DFT results

When InGa4Al2Sb7 (R3m, rhombohedral) (-4.5% (0001) biaxial strain) is calculated with PBEsol+D3(BJ), the theoretical band gap is 0.00 eV. When MgBe3SeTe3 (R3m, rhombohedral) is calculated with PET-MAD-S 1.6+D3(BJ) (machine-learned potential), the formation energy is -0.69 eV/atom. We ran HSE06 on AcInOTe2 (P4/nmm, tetragonal) and found that its formation energy is -1.72 eV/atom. We ran N12 on BaRhSO6 (P312) and found that its net magnetic moment is 0.11 μB/atom. When ZrAgGa (P63/mmc, hexagonal) is calculated with HSE06 (remark: without LO-TO splitting), the highest zone-center phonon frequency is 222 cm-1. When CsCl-type SrTe (Pm-3m) (at 1 GPa) is calculated with TPSS, the volume is 33.2 Å³/atom. We ran rMS-RPBEl on Cs2AlInC4O12 (P-1, triclinic) and found that its formation energy is -1.63 eV/atom. We ran BEEF-vdW on MnFe11Ag4Pd2Ni2 (I4mm, tetragonal) and found that its net magnetic moment is 1.72 μB/atom. When SiO2 (P6322, hexagonal) (uniaxially strained by -3% along [1-100]) is calculated with PBEsol (remark: doubtful: the cell's symmetry or starting geometry may have kept it from a lower structure), the volume is 15.5 Å³/atom. In experiments on unstrained SiO2 (P3121), the volume is 12.56 Å³/atom (diffraction). When zincblende CdTe (F-43m, cubic) is calculated with LDA, the theoretical band gap is 0.64 eV. Experiment gives it a band gap of 1.5 eV (zinc blende). When InGaSSe (P63mc, hexagonal) is calculated with PBE0, the theoretical band gap is 2.18 eV. We ran PBEsol on NaMgSb (P4/nmm, tetragonal) (+2% [110] uniaxial strain, lateral dimensions fixed) (remark: without LO-TO splitting) and found that its highest zone-center phonon frequency is 274 cm-1. When VCoCd2 (P4/mmm, tetragonal) is calculated with MACE-MPA-0 (machine-learned potential), the elastic Debye temperature is 297.0 K. When ScAl6BN8 (P3m1) is calculated with HSE06, the theoretical smallest direct gap is 4.341 eV and the hole mass (harmonic mean over directions) is 0.877 m_e. When C12H14Cl4N4O2Pt (P-1, triclinic) (under 6 GPa pressure) is calculated with r2SCAN+D3(BJ), the mean electron effective mass is 2.31 m_e. We ran PET-OMat-S (machine-learned potential) on Y2PdAg (Fm-3m, cubic) and found that its formation energy is -0.61 eV/atom. We ran PBEsol on Rh2Cd3 (P-3m1) and found that its elastic constant C33 is 240.2 GPa, its elastic constant C44 is 33.37 GPa, its Poisson's ratio (Hill average) is 0.352, its longitudinal speed of sound in a polycrystal is 4.179 km/s, its transverse speed of sound in a polycrystal is 1.998 km/s and its elastic Debye temperature is 252.8 K. When ordered In0.2Ga0.8N (Cm, monoclinic) (under 3 GPa pressure) is calculated with r2SCAN+rVV10, the hole mass (harmonic mean over directions) is 0.363 m_e. We ran LDA on SrAl2O4 (P21) and found that its theoretical band gap is 4.13 eV. Measurements on SrAl2O4 (P21) find an optical gap of 6.5 eV (onset of fundamental absorption in VUV spectra). We ran r2SCAN on In3GaAs3P (P4/mmm) (-2.4% biaxial strain in the (001) plane) and found that its lattice constant a is 3.842 Å, its lattice constant c is 11.26 Å, its density is 6.691 g/cm³, its mean distance to the nearest neighbour is 2.709 Å, its shortest distance from As to its first shell of neighbours is 2.692 Å and its longest distance from As to its first shell of neighbours is 2.940 Å. We ran mBJ on Cu2NbVO6 (R3) (-3% uniaxial strain along [0001]) (remark: doubtful) and found that its hole mass (harmonic mean over directions) is 4.227 m_e. We ran PBEsol on Pb2In2O5 (Immm, orthorhombic) (remark: doubtful) and found that its hole mass (harmonic mean over directions) is 1.965 m_e. We ran HSE06 on RbCl2 (I4/mmm, tetragonal) (+3% biaxial strain in (110), no Poisson relaxation) and found that its mean electron effective mass is 1.51 m_e. We ran PBEsol on CoMnNi4 (Pm) and found that its volume is 10.6 Å³/atom. When 2H-BaNiO3 (P63/mmc) is calculated with PBEsol+DMFT, the largest lasting moment of a d shell in the paramagnet is 0.000 μB and the largest instantaneous moment of a d shell is 1.176 μB. When ordered Mg0.5Zn0.5S (Pmc21, orthorhombic) (uniaxially strained by -2.4% along [010]) is calculated with HSE06, the longest distance from S to its first shell of neighbours is 2.448 Å and the mean transverse strain is 0.808 %. When C4H8N10O8 (P-1, triclinic) (-3% (001) biaxial strain) is calculated with HSE06+D3(BJ), the theoretical band gap is 3.71 eV. When Al7As4Sb3 (R3, rhombohedral) is calculated with LDA, the hole mass (harmonic mean over directions) is 0.213 m_e. We ran r2SCAN+D3(BJ) on Bi4Te3S3 (Cm) and found that its hole mass (harmonic mean over directions) is 0.314 m_e. When Pb2Sn2S3Te (Pmm2, orthorhombic) is calculated with PET-OMat-S (machine-learned potential) (remark: without LO-TO splitting), the highest zone-center phonon frequency is 210 cm-1. When MgCuZn2Se4 (I-42m, tetragonal) (uniaxially strained by +2% along [100]) is calculated with PBEsol (remark: doubtful: the average over energy may be far from the value at the Fermi level itself, and can even change the other way), the density of states within about 0.2 eV of the Fermi level is 0.612 states/eV per atom. We ran HISS on In4NP2As (Pmm2) (Pmm2 order with 29% unlike pairs) and found that its theoretical band gap is 0.57 eV.